First-principles data

compound  symmetry  case  theory  remark  result  measured
4H-SnS2  P63mc  -1.2% uniaxial strain along [11-20]  HSE06+D3(BJ)  -  computed smallest direct gap 2.413 eV  unstrained SnS2 (CdI2 type (C6), P-3m1): smallest direct gap = 2.88 eV (direct transition, optical absorption)
ZrMoSi2 (zirconium molybdenum silicide)  P2_1/m  -  MS-PBEl  -  energy of formation -0.49 eV/atom  -
SnSbAsO6  P312  -  HISS  -  lowest optical phonon at the zone centre (negative if imaginary) 27.04 cm⁻¹  -
Fr4ClBr3  Pm-3m  -  vdW-DF2  -  energy of formation -2.01 eV/atom  -
T′-La2CuO4  I4/mmm  +1% biaxial strain in the (001) plane  PBEsol  -  phonon-limited resistivity at 300 K 35.0 μΩ cm  -
argon (Ar)  Pm-3n  -  rVV10  -  volume 36.4 Å³/atom  -
chalcopyrite-type zinc tin phosphide  -  (100)-plane biaxial strain: +2.4%, cell clamped out of plane  DD-r2SCANH+SOC  -  computed smallest direct gap 1.346 eV  unstrained ZnSnP2 (chalcopyrite, I-42d): band gap = 1.66 eV (at Γ)
PdSe2Br6  P-1  at 4 GPa  evGW@r2SCAN  -  computed band gap 1.94 eV  -
HfPtCuZn  F-43m  on the lattice of TaPtCuZn  r²SCAN  -  lowest optical phonon at the zone centre (negative if imaginary) 116.7 cm⁻¹  -
wurtzite zinc telluride  -  under 0.5 GPa  r²SCAN  -  lattice constant a 4.299 Å; lattice constant c 7.073 Å; density 5.662 g/cm³; mean distance to the nearest neighbour 2.638 Å; shortest distance from Zn to its first shell of neighbours 2.638 Å; longest distance from Zn to its first shell of neighbours 2.643 Å  ZnTe (P63mc) at ambient pressure: a = 4.27, c = 6.99 Å (diffraction); ZnTe (cubic, F-43m) at ambient pressure: density = 5.72 g/cm³ (298 K)
TaNb3As2P2  Cm  -  PBEsol  without LO-TO splitting  top optical phonon 397 cm-1  -
VTaP2 (vanadium tantalum phosphide)  P-3m1  -  HSEsol  -  volume 14.0 Å³/atom  -
Hf2ZrTi3Nb3Ga3  Cmm2  -  HSE06  -  volume 18.1 Å³/atom  -
GaGe2Sb  I-42d  under 4.5 GPa  r²SCAN  -  lowest optical phonon at the zone centre (negative if imaginary) 56.31 cm⁻¹  -
intermetallic IrPd3Al4  P4/mmm  -  BLYP  doubtful: it includes the strain energy of another functional's geometry  energy of formation -0.83 eV/atom  -
Sn4Se3Te  R-3m  +0.75% biaxial strain parallel to (0001)  r²SCAN  -  energy relative to the unstrained cell 0.764 meV/atom; mean in-plane stress, positive in tension 0.572 GPa  -